With LDA, we obtain for MnPS₃ (C2/m) (uniaxial strain ε = -1.5% along [010]) an electron effective mass of 1.44 m_e.
Calculations on TiOs (Pm3̄m) (same cell size and shape as HfOs) with GGA-PBEsol yield a density of states within about 0.2 eV of the Fermi level of 0.224 states/eV per atom.
With HSE06@PBE, we obtain for Hf₅SiN₈ (I4̄) (at a pressure of 2 GPa) a calculated band gap of 2.69 eV.
Calculations on YScInN₃ (Cmcm) with GGA-PBEsol yield a formation energy of -1.23 eV/atom.
Calculations on Mg7ZnO8 (Cmmm) with r²SCAN yield a formation energy of -2.79 eV/atom.
Calculations on KSbCuO₃ (Imm2) with r²SCAN yield a density of states within about 0.2 eV of the Fermi level of 0.195 states/eV per atom.
With GGA-PBEsol, we obtain for Ge₂Sb₂Te₅ (P1̄) (remark: doubtful: the cells may differ in a second way, such as a distortion that only some of them made, so their differences needn't come from the stated change) an energy relative to the Cm order of 2.039 meV/atom.
With GGA-PBEsol, we obtain for alpha-cristobalite GeO₂ (P4₁2₁2) a lowest optical phonon at the zone centre (negative if imaginary) of 71.49 cm⁻¹, a mean electronic relative permittivity of 2.960, a long-wavelength refractive index (mean over directions) of 1.720 and a birefringence (extraordinary less ordinary index) of -0.008. Experimentally, GeO2 (P42/mnm) has an electronic permittivity of 4.4 (along c). Experimentally, GeO2 (amorphous) has a refractive index of 1.61 (at 587.1 nm). Experimentally, GeO2 (hexagonal, P3121) has a size of the birefringence of 0.04.
With GGA-PBEsol, we obtain for Pd₅Si₆ (C2/c) (at a pressure of 6 GPa) a density of 7.615 g/cm³, a mean distance to the nearest neighbour of 2.426 Å and a mean distance from the Pd site to its first shell of neighbours of 2.623 Å.
Calculations on Zn6B2C3O3 (Pmm2) (at 3 GPa) with GGA-PBE yield a density of states within about 0.4 eV of the Fermi level of 0.183 states/eV per atom.
With GGA-PBE, we obtain for ScYO₃ (P6₃/mmc) (at a pressure of 9 GPa) (remark: doubtful) a hole mass (harmonic mean over directions) of 2.381 m_e.
With GGA-PBE, we obtain for NiAs-type VP a formation energy of -0.84 eV/atom. When VP (P63/mmc) is measured, the formation enthalpy is -255.2 kJ/mol (298 K).
Calculations on VPt₃ (Pm3̄m) with LDA yield a density of states within about 0.2 eV of the Fermi level of 1.059 states/eV per atom, a mean Fermi velocity of 2.721 10⁵ m/s, a spin polarisation near the Fermi level of 72.72 %, a shear modulus (Hill average) of 131.0 GPa, a Young's modulus (Hill average) of 342.1 GPa and an elastic constant C11 of 421.3 GPa.
Calculations on Hf3TiO8 (P-4m2) with r²SCAN yield an electron effective mass of 1.41 m_e.
With GGA-PBEsol, we obtain for Sr2HfTiO6 (Pmm2) (+1.2% biaxial strain in the (001) plane) an energy relative to the unstrained cell of 3.823 meV/atom and a mean in-plane stress, positive in tension of 4.166 GPa.
Calculations on InGaAs₂ (Cm) (56% unlike-species pairs, Cm ordering) with GGA-PBEsol yield a formation energy of -0.24 eV/atom.
Calculations on NaLiAs2F12 (R-3m) (at 6 GPa) with GGA-PBE yield a calculated band gap of 5.14 eV.
With GGA-PBE, we obtain for In₂GaAl₂P₅ (Cm) (-3% (010) biaxial strain, out-of-plane dimension fixed) a mean distance to the nearest neighbour of 2.368 Å, a shortest distance from P to its first shell of neighbours of 2.324 Å and a longest distance from P to its first shell of neighbours of 2.517 Å.
Calculations on Cd2Mg3Se3Te2 (R3m) with GGA-PBEsol yield an electron effective mass of 0.13 m_e.
Calculations on W₃MoSe₈ (Imm2) (+1% (001) biaxial strain, out-of-plane dimension fixed) with r²SCAN+rVV10 (remark: doubtful) yield an electron effective mass of 0.51 m_e.
Calculations on Mg₂TiSiO₆ (R3) ([0001] axis strained by +3%, remaining dimensions unchanged) with GGA-PBE yield an energy relative to the unstrained cell of 7.423 meV/atom and a uniaxial stress, positive in tension of 7.982 GPa.
With PBE+D3(BJ), we obtain for SnCdO₂ (P4mm) a hole mass (harmonic mean over directions) of 0.652 m_e.
Calculations on Pd₃As (I4̄) with GGA-PBEsol (remark: doubtful: it includes the strain energy of another functional's geometry) yield a formation energy of -0.32 eV/atom.
With PET-OMat-S (machine-learned potential), we obtain for Ga₂AlSb₃ (Pm) a volume of 30.1 Å³/atom.
With GGA-PBE, we obtain for Li₂MnV₃O₈ (R3m) (uniaxial strain ε = -1.5% along [0001]) a magnetic moment of 0.57 μB/atom.
Calculations on Zr₅SiN₈ (F4̄3m) with PET-OMat-S (machine-learned potential) (remark: without LO-TO splitting) yield a highest zone-center phonon of 780 cm-1.
Calculations on FeRu (Fd-3m) with LDA (remark: not the ground state; doubtful) yield an energy relative to the R-3m order of 6.162 meV/atom.
With GGA-PBE, we obtain for PrY₇MnIn₃ (P6₃mc) a formation energy of -0.27 eV/atom.
With LDA, we obtain for AgIn (P4/mmm) (+1% biaxial strain parallel to (110)) a volume of 19.4 Å³/atom.
With PET-OMAD-S (machine-learned potential), we obtain for w-BN (P63mc) (+0.75% biaxial strain in the (0001) plane) (remark: without LO-TO splitting) a highest zone-center phonon of 1117 cm-1. In the lab, unstrained BN (hexagonal, AA' stacking, P63/mmc) shows a highest zone-centre phonon of 1367 cm⁻¹ (infrared spectroscopy).
With HSE, we obtain for a sheet of CrI2 an ionization potential of 6.10 eV.
With PET-OMAD-S (machine-learned potential), we obtain for GeSi₃ (P4̄m2) (+2.4% biaxial strain parallel to (100)) a lowest optical phonon at the zone centre (negative if imaginary) of 122.3 cm⁻¹.